GeSi2 (P3m1), -0.8% isotropic strain within the (11-20) plane by GFN1-xTB (tight binding) (remark: without LO-TO splitting) → highest zone-center phonon frequency 448 cm⁻¹
NbO6Sr2Ti (P4/mmm), -1.5% isotropic strain within the (001) plane by MACE-MPA-0 (machine-learned potential) (remark: without LO-TO splitting) → highest zone-center phonon frequency 719 cm⁻¹
As2GaIn (P3m1), +1.6% isotropic strain within the (0001) plane by r2SCAN (remark: without LO-TO splitting) → highest zone-center phonon frequency 256 cm⁻¹
Sn3Ge3N8 (P-6) by PET-OMAD-S+D3(BJ) (machine-learned potential) (remark: without LO-TO splitting) → highest zone-center phonon frequency 838 cm⁻¹
CHf2N (P4/mmm), (001)-plane biaxial strain: -2.4%, cell clamped out of plane by PBE (remark: without LO-TO splitting) → highest zone-center phonon frequency 599 cm⁻¹
GeO7Sc2Si (Cm) by rigid-ion Morse (force field) (remark: without LO-TO splitting) → highest zone-center phonon frequency 1041 cm⁻¹
AlCuFN (P3m1) by PET-MAD-S 1.6 (machine-learned potential) (remark: without LO-TO splitting) → highest zone-center phonon frequency 780 cm⁻¹
α-germanium monotelluride (R3m) by WC (remark: without LO-TO splitting) → highest zone-center phonon frequency 123 cm⁻¹ [experiment: highest zone-centre phonon = 123 cm⁻¹ (Raman)]
Cd3PbTe4 (R3m) by PET-MAD-S 1.6 (machine-learned potential) (remark: without LO-TO splitting) → highest zone-center phonon frequency 153 cm⁻¹
AgAl2Mn (P4/mmm) by MACE-MPA-0 (machine-learned potential) (remark: without LO-TO splitting) → highest zone-center phonon frequency 278 cm⁻¹
As2In5PSb2 (R3m) by PET-MAD-S 1.6 (machine-learned potential) (remark: without LO-TO splitting) → highest zone-center phonon frequency 310 cm⁻¹
KAu5 (P6/mmm) by LDA (remark: without LO-TO splitting) → highest zone-center phonon frequency 185 cm⁻¹
BaN2Na4 (I4_1/amd) by PET-MAD-S 1.6 (machine-learned potential) (remark: without LO-TO splitting) → highest zone-center phonon frequency 489 cm⁻¹
AlBN2 (P3m1), -3% isotropic strain within the (0001) plane by PBEsol (remark: without LO-TO splitting) → highest zone-center phonon frequency 1165 cm⁻¹
AgIn (P-6m2) by PET-OMat-S (machine-learned potential) (remark: without LO-TO splitting) → highest zone-center phonon frequency 145 cm⁻¹
PtSc2Zn (Fm-3m) by PET-OMAD-S (machine-learned potential) (remark: without LO-TO splitting) → highest zone-center phonon frequency 245 cm⁻¹